compound	space group	case	theory	remark	result	experiment
ordered Sn0.5Ge0.5	P-3m1	-	PET-MAD-S 1.6 (machine-learned potential)	-	ΔEf 0.13 eV per atom	-
CoRu7	Amm2	-1% uniaxial strain along [001]	GFN1-xTB (tight binding)	-	E(ε) − E(0) 1.375 meV/atom; uniaxial stress (tension positive) -3.366 GPa	-
Hf2SrBaO6	Fm-3m	+1.5% biaxial strain in the (001) plane	HSE06@PBE	-	calculated band gap 5.32 eV	-
MgGeP2	I-42d	-	HSE06@PBE	-	calculated band gap 2.15 eV	MgGeP2 (sphalerite, F-43m): band gap 2.0 eV
RbLiTaNbO6	R3m	-	GGA-PBEsol	-	density 5.989 g/cc; nearest-neighbor distance averaged over all atoms 1.997 angstrom; lattice parameter along the a axis 5.619 angstrom; cell length c 14.06 angstrom; ⟨d⟩ from the Rb site to its 12 NNs 2.834 angstrom	-
BiCe2O2	I4/mmm	+1.5% biaxial strain in the (100) plane	GGA-PBE	-	density of states within about 0.2 eV of the Fermi energy 0.186 states/eV per atom; DOS spin polarization near EF 4.53 %; largest local spin magnetic moment μ_spin 1.029 Bohr magnetons	-
Ni3PtGe4	P4/mmm	-	PW91	-	density of states within about 0.2 eV of the Fermi energy 0.531 states/eV per atom	-
Al3As2Sb	Cm	-	r²SCAN	-	density 3.912 g/cc; nearest-neighbor distance averaged over all atoms 2.494 angstrom; lattice parameter along the a axis 13.68 angstrom; b-axis lattice constant 4.135 angstrom; cell length c 11.68 angstrom; β angle of the conventional unit cell 115.1 degrees	-
Sn2CuAuNi4	R-3m	-	PW91	-	ΔEf -0.06 eV per atom	-
SiO2	Pbcn	on the lattice of GeO2	GGA-PBEsol	-	nearest-neighbor distance averaged over all atoms 1.838 angstrom; ⟨d⟩ from the Si site to its 6 NNs 1.889 angstrom	-
AgNiAsCl	R3m	at 20 GPa	GGA-PBEsol	-	volume per atom 14.4 Å3/atom	-
rock-salt ZnO	Fm-3m	-2% biaxial strain in the (110) plane	GGA-PBE	-	volume per atom 10.0 Å3/atom	unstrained ZnO (P63mc): volume 11.90 Å³/atom (298 K, diffraction)
AlMn2ScC	P4/mmm	spins ferromagnetic	MS2	-	density of states within about 0.4 eV of the Fermi energy 0.562 states/eV per atom; DOS spin polarization near EF -12.57 %; largest local spin magnetic moment μ_spin 1.550 Bohr magnetons	-
Ca2Rb2AsSb	P4mm	+1% biaxial strain in the (001) plane	GGA-PBEsol	-	E(ε) − E(0) 0.725 meV/atom; avg. in-plane stress (+ = tension) 0.338 GPa	-
TiC	Fm-3m	on the lattice of VC	revPBE	-	N(EF) 0.140 states/eV per atom	-
AuNaCl2	P4/mmm	-	TPSS	doubtful	density of states within about 0.2 eV of the Fermi energy 0.136 states/eV per atom	-